Simulation summary

Calculations on MgCdS2 in P3m1 with PBE yield a volume of 24.6 Å³ per atom.
Calculations on rock-salt YN in Fm-3m with AM05 yield a volume of 14.3 Å³ per atom. In the lab, YN (Fm-3m) shows a volume of 14.50 Å³/atom (diffraction).
With PBEsol, we obtain for MgCdO2 in P3m1 a volume of 14.0 Å³ per atom.
With PBE, we obtain for Mg4SiGe in P4/mmm a volume of 21.7 Å³ per atom.
Calculations on Hf2NbCN2 in I4mm with PET-OMAD-S (machine-learned potential) yield a volume of 11.4 Å³ per atom.
Calculations on MgAg2SiTe4 in C2 with LDA yield a volume of 29.6 Å³ per atom.
With SevenNet-0 (machine-learned potential), we obtain for HfTaNbVC4 in R3m a volume of 11.1 Å³ per atom.
Calculations on Ba4BiAs in Cmcm with rev-vdW-DF2 yield a volume of 42.8 Å³ per atom.
With PBEsol, we obtain for Ti2Rh5Cu2Al5 in P4mm a volume of 13.4 Å³ per atom.
Calculations on D022 TiAl3 in I4/mmm with EAM (force field) (remark: doubtful: it relaxed to a cell whose proportions differ from the given one's by over 8%) yield a volume of 16.7 Å³ per atom.
With PBEsol, we obtain for Ni3Al4 in C2/m a volume of 14.0 Å³ per atom.
With PBE, we obtain for L12 Ni3In a volume of 13.1 Å³ per atom.